Simulation summary

| Formula | Symmetry | Method | Remark | Formation enthalpy [eV/atom] | measured |
|---|---|---|---|---|---|
| LiAgS | F-43m | rSCAN | - | -0.78 | - |
| AlInLi₂SeS₃ | P1, no. 1 | r2SCAN | - | -1.28 | - |
| MnSnBa₂O₆ | Fm3̄m, no. 225 | HSE06 | not the ground state | -2.19 | - |
| Ni₂CuAgO₄ | P6̄m2, no. 187 | HSE06 | - | -0.76 | - |
| WNbB₂ | Amm2, no. 38 | RPA@r²SCAN | - | -0.62 | - |
| AlGaIr₂ | P4/mmm, no. 123 | optB88-vdW | - | -0.65 | - |
| BiSnHgAs | I2₁2₁2₁, no. 24 | r2SCAN | - | 0.06 | - |
| CsGeH₃ | R3m, no. 160 | HSE06 | - | -0.15 | - |
| Sr2Au2PAs | P-6m2 | r2SCAN | - | -1.05 | - |
| LaAt₃ | Cmcm, no. 63 | r²SCAN+D3(BJ) | - | -1.81 | - |
| Na2ZrF6 | P-31m | vdW-DF3-opt2 | - | -3.47 | - |
| inverse Heusler CoFe₂Si | - | PBEsol | - | -0.42 | - |
| Cu₂Pt₂Ba | I4/mmm, no. 139 | SevenNet-0 (machine-learned potential) | - | -0.34 | - |
| B₃PAsSb | P3m1, no. 156 | RPA@r²SCAN | - | -0.03 | - |
| NbKO₃ | P4mm, no. 99 | r2SCAN | - | -2.78 | NbKO3 (orthorhombic perovskite, Amm2): formation enthalpy = -1336 kJ/mol (powder, 298 K, oxide melt solution calorimetry with thermochemical cycle) |
| GaBNP | Pmc2₁, no. 26 | r2SCAN | - | -0.39 | - |
| MnSrCs₂Br₆ | P3̄m1, no. 164 | r2SCAN | - | -2.04 | - |
| TiVCo2As2 | P-4m2 | r²SCAN+rVV10 | - | -0.63 | - |
| VMoGe4 | C2/m | HSE06 | - | -0.15 | - |
| SnP₂ | Pa3̄, no. 205 | optB88-vdW | doubtful: it includes the strain energy of another functional's geometry | 0.01 | - |
| Hf₂C | Fd3̄m, no. 227 | MS-PBEl | - | -0.73 | - |
| Ta₂Hf₂CN₃ | Cmmm, no. 65 | HSE06 | doubtful: it includes the strain energy of another functional's geometry | -1.24 | - |
| LiC₂Se₂ | C2/m, no. 12 | HSE06 | - | 0.08 | - |
| MgPb3S4 | C2/m | HSE06 | - | -0.78 | - |